## C14 Os2Sc(10-10) slab, thickness t = 13.4 Å
DFT-r2SCAN results
mean distance to the nearest neighbour: 2.631 Å
distance between the film's outermost nuclei: 11.98 Å
shortest distance between two atoms: 2.386 Å

## Ni9PtFe2(0001) slab (P-3m1), thickness t = 18.6 Å
PW91 results
density of states within about 0.2 eV of the Fermi level: 1.115 states/eV per atom
spin polarisation near the Fermi level: -65.86 %
largest spin moment on one atom: 3.091 μB

## CoPdO2 delafossite, neutral Vac_{Pd} center, 28-atom simulation cell
DFT-PBEsol results
mean outward shift of the defect site's first shell of neighbours: 0.023 Å
largest shift of a host atom: 0.023 Å

## MoZrN2(11-20) slab (P-6m2), thickness t = 3.7 Å
SevenNet-0 (machine-learned potential) results
surface energy: 0.96 J/m2

## GaAl3Te2SeS, 2D slab
PBE0@PBE results
remark: doubtful
ionization energy: 6.43 eV

## SnPtSe4 (P2/m), sheet, 1 layer
PBE+D3(BJ) results
mean distance to the nearest neighbour: 2.558 Å
height between the outermost atoms: 3.038 Å
lattice constant a: 3.767 Å
lattice constant b: 6.507 Å

## monoclinic AlGaO3(100) slab, thickness t = 5.9 Å
PBE0@PBE results
calculated band gap: 5.46 eV
expt.: AlGaO3 (alloy, R-3c): band gap 6.45 eV (film, XPS energy-loss onset)

## SnO (Pmn21), 2D slab, 3L
r2SCAN+rVV10 results
electron affinity: 3.20 eV
expt.: SnO (P4/nmm): electron affinity 3.8 eV (printed film about 4 nm thick, UPS)

## Fe2Th (Fd-3m), Hf_{Th} center, 25% Hf-doped
DFT-PBEsol results
density of states within about 0.4 eV of the Fermi level: 1.238 states/eV per atom
spin polarisation near the Fermi level: -44.16 %
net spin moment of the cell: 11.8 μB
largest spin moment on one atom: 1.734 μB

## α-Sn(001) slab (Fd-3m), 6.5-Å-thick slab passivated with hydrogen
DFT-PBE results
ionization energy: 4.94 eV

## Ni2CoSi6(100) slab (Immm), thickness t = 3.8 Å
DFT-PBEsol results
work function: 4.71 eV

## Ga2In2P3Sb (Cmm2), neutral Vac_{In} center, 32-atom simulation cell
DFT-PBEsol results
calculated gap between filled and empty levels: 0.000 eV